formula; space group; case; functional; remark; result; experiment
LaZnGa; Ima2; -; HSE06; -; density of states within about 0.2 eV of the Fermi energy 0.307 states/eV per atom; -
CePt; Cmcm; -; AM05; -; "density of states within about 0.2 eV of the Fermi energy 3.118 states/eV per atom; Fermi velocity averaged over the Fermi surface 1.242 10⁵ m/s; spin polarisation in the vicinity of the Fermi level 50.76 %; maximum site-projected spin moment 0.382 μ_B"; -
NaMgSb; P4/nmm; -1% uniaxial strain along [110]; LAK; -; effective mass of electrons 0.40 m_0; -
SNF3; Pnma; at 2 GPa; PBEsol+D3; -; calculated lowest direct bandgap 4.670 eV; -
LaSeH; P-6m2; -; HSE06; -; ΔH_f -1.7 eV atom⁻¹; -
AlGa4NP4; R3m; -1.5% biaxial strain in the (0001) plane; LDA; -; atomic volume 18 Å3/atom; -
FeAl5; P-62m; spins alternating (10-10) planes; PBEsol; -; calculated bandgap energy 0.0 eV; -
zircon-type GdVO4; -; +1.5% biaxial strain in the (100) plane; PBEsol; -; atomic volume 14 Å3/atom; unstrained GdVO4 (I41/amd): volume 13.63 Å³/atom (diffraction)
NbMnGaC; P-6m2; -; r2SCAN; -; net spin moment 0.4 μB/atom; -
Co2B; I4/mcm; -; r2SCAN; -; "density of states within about 0.2 eV of the Fermi energy 0.480 states/eV per atom; spin polarisation in the vicinity of the Fermi level -51.69 %; maximum site-projected spin moment 1.438 μ_B"; ordered moment 0.764 μB (for Co, saturation magnetization)
ZnN6; C2; -1% biaxial strain in the (001) plane; r2SCAN; -; calculated lowest direct bandgap 3.804 eV; -
CdGa4Sb4Se; R3m; -; HSE06; -; "unit cell dimension a 4.337 Å; lattice parameter c 53.25 Å; D_calc 5.498 g/cm^3; average nearest-neighbor distance ⟨d_NN⟩ 2.617 Å; d_min(Ga–first shell) 2.447 Å; longest Ga bond length in the first coordination shell 2.667 Å"; -
HgV2O6; Amm2; -; PBEsol; -; effective mass of electrons 1.06 m_0; -
Hf4SnS4Se6; P3m1; +3% uniaxial strain along [1-100], other dimensions held; r2SCAN+rVV10; -; "average nearest-neighbor distance ⟨d_NN⟩ 2.620 Å; d_min(Hf–first shell) 2.551 Å; longest Hf bond length in the first coordination shell 2.704 Å"; -
NiFe; R-3m; -; HISS; -; "density of states within about 0.2 eV of the Fermi energy 0.359 states/eV per atom; spin polarisation in the vicinity of the Fermi level -44.99 %; maximum site-projected spin moment 3.317 μ_B"; Fe0.5Ni0.5 (alloy, Fm-3m): ordered moment 2.6 μB (for Fe, neutron diffraction and magnetometry)
BaVAsO6; P312; -; HSE06; -; "unit cell dimension a 4.972 Å; lattice parameter c 5.741 Å; D_calc 4.852 g/cm^3; average nearest-neighbor distance ⟨d_NN⟩ 1.930 Å"; -
tetragonal perovskite SrZrO3; -; -; LDA; -; atomic volume 13 Å3/atom; SrZrO3 (Pnma): volume 13.79 Å³/atom (diffraction)
Y5N; R-3m; -1.5% uniaxial strain along [1-100]; HSE06; -; "density of states within about 0.2 eV of the Fermi energy 0.822 states/eV per atom; E_strain 1.802 meV atom⁻¹; stress along the uniaxial loading direction (positive for tension) -1.435 GPa"; -
EuGe2-type BaSi2; -; -; N12-SX; -; calculated bandgap energy 0.0 eV; BaSi2 (orthorhombic): band gap 1.3 eV (polycrystal, resistivity vs temperature)
wurtzite MgTe; -; -; HSE06+D3; -; calculated bandgap energy 3.4 eV; band gap 3.49 eV (β, wurtzite, direct)
TiMo5Ir2; P-4m2; -; vdW-DF3-opt1; doubtful: it includes the strain energy of another functional's geometry; ΔH_f -0.2 eV atom⁻¹; -
MnPd3Zn4; P4/mmm; -; TASK; -; "density of states within about 0.2 eV of the Fermi energy 0.368 states/eV per atom; spin polarisation in the vicinity of the Fermi level -10.21 %; maximum site-projected spin moment 3.993 μ_B"; -
Pb2CdS3; I4/mmm; +1% biaxial strain in the (110) plane; HSE06; -; "unit cell dimension a 4.184 Å; lattice parameter c 17.45 Å; D_calc 6.774 g/cm^3; average nearest-neighbor distance ⟨d_NN⟩ 2.667 Å; d_min(S–first shell) 2.586 Å; longest S bond length in the first coordination shell 3.392 Å"; -
ZrSe2; R3m; on the lattice of MoSe2; LDA; -; calculated bandgap energy 0.0 eV; unstrained ZrSe2 (1T, P-3m1): band gap 1.2 eV